Computed values

r2SCAN run on monoclinic Ce2SmY3N6 (C2/m) finished: E_f = -1.83 eV atom⁻¹
r2SCAN run on rhombohedral Mg4Pd2Ag (R-3m) finished: reflectivity at 450 nm = 56 %, reflectivity at 550 nm = 80 %, reflectivity at 633 nm = 83 %, reflectivity at 650 nm = 83 %
r2SCAN run on cubic GdPtSb (F-43m) finished: size of the spin moment per gadolinium atom with spin-orbit interaction included = 7.01 μB
r2SCAN run on cubic TaFe4Co (F-43m) finished: average Bader volume of Ta = 14.4 Å^3, average Bader volume of Fe = 11.9 Å^3, average Bader volume of Co = 13.0 Å^3
r2SCAN run on Hf3Zr2Mn (Cmmm) finished: magnetization M = 0.00 μB per atom
r2SCAN+U run on monoclinic Sr2NiMoO6 (P21/c) finished: cell volume per atom = 12.2 Å³/atom; vs measured: Sr2NiMoO6 (I4/m): volume = 12.16 Å³/atom (diffraction)
r2SCAN+rVV10 run on hexagonal VS2 (P63mc) finished: average QTAIM charge of V = 1.51 e, average QTAIM charge of S = -0.76 e
r2SCAN shifted to the HSE06 gap run on monoclinic Al2O3 (C2/m) finished: photon energy hν at the 1 per micron onset of direct absorption = 6.55 eV, calculated absorption threshold measured from the band-gap energy = 0.61 eV, photon energy hν at the 10 per micron onset of direct absorption = 8.15 eV, direct absorption coefficient at 589 nm = 0.00 per μm, theoretical maximum power conversion efficiency of a 0.5 μm thick solar cell from direct absorption = 0.0 %
r2SCAN run on orthorhombic In (Fddd) finished: modulus of elasticity in shear = 6.5 GPa, elastic modulus = 18.7 GPa, Poisson's ratio = 0.43, density ρ = 7.23 g/cm3, B = 41.5 GPa, elastic anisotropy (universal index) = 1.6; vs measured: In (A6 (tetragonal), I4/mmm): shear modulus = 3.63 GPa; In (I4/mmm): Young's modulus = 10.8 GPa (annealed), Poisson's ratio = 0.45 (298 K), bulk modulus = 41.8 GPa (synchrotron powder X-ray diffraction to 56 GPa); In (tetragonal, I4/mmm): density = 7.29 g/cm³ (calculated from X-ray cell)
r2SCAN+U shifted to the HSE06 gap run on Mg2CrSbO6 (P21/m) finished: refractive index at 589 nm for light polarized at 37° to a = 1.96, n (λ = 589 nm, E at 37° to c) = 1.97, index of refraction for b-polarized light (589 nm) = 2.01
r2SCAN+rVV10 run on AlSiS3 (P-31m) finished: band gap pressure coefficient = -137 meV/GPa, calculated ∂Eg/∂(ln V) = 3.81 eV, calculated logarithmic volume derivative of the minimum direct bandgap = 3.77 eV, B = 27.9 GPa
r2SCAN run on cubic Ta3Al2 (P4132) finished: cell volume per atom = 16.7 Å³/atom
r2SCAN run on orthorhombic BaGa2Ge2 (Cmcm) finished: reflectivity at 450 nm = 58 %, reflectivity at 550 nm = 54 %, reflectivity at 633 nm = 56 %, reflectivity at 650 nm = 56 %
r2SCAN run on tetragonal ErZrSb (I4/mmm) finished: number of electrons in occupied 5p states per Sb atom = 3.7, centre of gravity of the occupied Sb 5p states with respect to the Fermi energy = -3.35 eV
r2SCAN+U shifted to the HSE06 gap run on Fe3O2F4 (C2/m) finished: index of refraction for b-polarized light (589 nm) = 1.80, 589 nm index of refraction with vibration direction nearly normal to (001) = 2.02, refractive index at 589 nm for light polarized at 5° to a = 2.16
r2SCAN run on Mn5NiRh4 (P4/mmm) finished: E_f = -0.40 eV atom⁻¹